In the lab, RbI (rocksalt, Fm-3m) at ambient pressure shows a band gap of 6.1 eV. We ran HSE06@PBE on rock-salt RbI in Fm-3m (at 1 GPa) and found that its theoretical E_gap is 4.9 eV.
Experimentally, SnO (P4/nmm) has a band gap of 0.7 eV. We ran PBE+D3(BJ) on SnO (tin oxide) in Pmn2_1 and found that its theoretical E_gap is 1.3 eV.
When ordered GaSe0.5S0.5 in P-6m2 is calculated with HSE06@PBE, the theoretical E_gap is 1.8 eV.
When GaP (phase not stated) is measured, the band gap is 2.2 eV (indirect, at 0 or 4 K). When GaP (gallium phosphide) in P-6m2 is calculated with HSE06@PBE, the theoretical E_gap is 1.3 eV.
When Fe3Ni3Si2 (iron nickel silicide) in Pmmm is calculated with DFT (LDA), the theoretical E_gap is 0.0 eV.
When CsPb2Cl5 (tetragonal layered, I4/mcm) at ambient pressure is measured, the optical gap is 4.27 eV (optical absorption). We ran DFT (PBEsol) on CsPb2Cl5 (cesium lead chloride) in I4/mcm (pressure: 3 GPa) and found that its theoretical E_gap is 3.6 eV.
When In5AlP2As4 in Pm (-1.6% biaxial strain in the (001) plane) is calculated with DFT (r2SCAN), the theoretical E_gap is 0.5 eV.
When Li2PbTiO4 (lithium lead titanium oxide) in I-4m2 is calculated with HSEsol, the theoretical E_gap is 1.1 eV.
When 4H-Ge in P6_3/mmc (+2.25% biaxial strain parallel to (0001), zero out-of-plane strain) is calculated with PBE0 (remark: doubtful: the step to a band edge, which was taken from another method's bands, may not hold here), the theoretical E_gap is 0.4 eV.
We ran PBE0@PBE on a two-dimensional crystal of LuInAsCl and found that its theoretical E_gap is 3.1 eV.
When TaNb2W3C5 (tantalum niobium tungsten carbide) in Cm (+2% (010) biaxial strain) is calculated with DFT (r2SCAN), the theoretical E_gap is 0.0 eV.
When Ba0.5Sr0.5TiO3 (alloy, Pm-3m) is measured, the optical gap is 3.05 eV (film, spin-coated at 5500 rpm on Si, annealed at 850 C, Tauc plot from reflectance). We ran BLYP on BaSrTi2O6 in Fm-3m (-1.2% biaxial strain in the (110) plane) and found that its theoretical E_gap is 1.9 eV.
When WMo3Si8 in C2/m is calculated with DFT (LDA), the theoretical E_gap is 0.0 eV.
When Na2Bi2S3Se in Imm2 (-3.6% uniaxial strain along [010]) is calculated with DFT (PBE), the theoretical E_gap is 0.6 eV.
When TiW intermetallic in Cmmm (under uniaxial strain of -1.5% in the [010] direction) is calculated with DFT (r2SCAN), the theoretical E_gap is 0.0 eV.
We ran DFT (PBE) on NiSi2 (nickel silicide) in Fm-3m (pressure: 4.5 GPa) and found that its theoretical E_gap is 0.0 eV.
When HfMoN2 (hafnium molybdenum nitride) in P-3m1 (+1.6% (11-20) biaxial strain) is calculated with DFT (PBE), the theoretical E_gap is 0.0 eV.
When HgBr (mercury bromide) in I4/mmm is calculated with r2SCAN+D3(BJ), the theoretical E_gap is 2.2 eV.
We ran DFT (r2SCAN) on LiAgSn in P63/mmc and found that its theoretical E_gap is 0.0 eV.
We ran DFT (PBEsol) on Zr2Mo5CrN8 (zirconium molybdenum chromium nitride) in P2/m and found that its theoretical E_gap is 0.0 eV.
When Cd2SnMgO4 (cadmium tin magnesium oxide) in Pmm2 is calculated with revPBE, the theoretical E_gap is 1.0 eV.
We ran PBE+D3(BJ) on AlB5N6 in Amm2 and found that its theoretical E_gap is 2.5 eV.
When CdZrO3 (cadmium zirconium oxide) in R3c (+1% biaxial strain parallel to (10-10), zero out-of-plane strain) is calculated with AM05, the theoretical E_gap is 2.5 eV.
We ran HSE06@PBE on CsHSO4 in P2_1/c (-1.5% biaxial strain parallel to (100), zero out-of-plane strain) and found that its theoretical E_gap is 7.3 eV.
Measurements on unstrained Fe2TiO5 (Cmcm) find a band gap of 2.2 eV. We ran revPBE on Fe2TiO5 (iron titanium oxide) in Cmc2_1 ([100] axis strained by +3%, remaining dimensions unchanged) and found that its theoretical E_gap is 0.6 eV.
When ordered Cd0.5Hg0.5Se in P-4m2 is calculated with PBEsol0, the theoretical E_gap is 1.2 eV.
When Sn4PtTe10 (tin platinum telluride) in P-3m1 (pressure: 8 GPa) is calculated with DFT (LDA), the theoretical E_gap is 0.0 eV.
We ran DFT (LDA) on GeMoO5 in Pmn2_1 ([010] axis strained by +3%, remaining dimensions unchanged) and found that its theoretical E_gap is 0.0 eV.
When a two-dimensional crystal of Sb2Se2Te is calculated with HSE06+D3(BJ) (remark: doubtful: the step to a band edge, which was taken from another method's bands, may not hold here), the theoretical E_gap is 1.0 eV.
We ran DFT (PBEsol) on a two-dimensional crystal of Zn3CoBr8 (zinc cobalt bromide) and found that its theoretical E_gap is 0.3 eV.
Experimentally, Pb0.5Sr0.5TiO3 (alloy) has an optical gap of 3.55 eV (film). We ran DFT (PBEsol) on SrPbTi2O6 (strontium lead titanium oxide) in Fm-3m (same cell size and shape as SrCaTi2O6) and found that its theoretical E_gap is 1.9 eV.
We ran PBEsol0 on Ga5InN6 in R3 and found that its theoretical E_gap is 3.2 eV.